{"formula": "wurtzite ZnO", "sg": "P63mc", "case": "+2.4% biaxial strain in the (0001) plane", "xc": "PBEsol", "V/N [Å³ per atom]": 12.0, "experiment": "unstrained ZnO (P63mc): volume 11.90 Å³/atom (293 K, diffraction)"}
{"formula": "rock-salt cesium chloride", "xc": "PBE", "V/N [Å³ per atom]": 44.1, "experiment": "volume 43.24 Å³/atom (diffraction)"}
{"formula": "AlGaP2", "sg": "P3m1", "xc": "PBEsol", "E_form [eV atom⁻¹]": -0.48}
{"formula": "PtPdGe", "sg": "I-4m2", "xc": "r2SCAN", "compression modulus [GPa]": 175}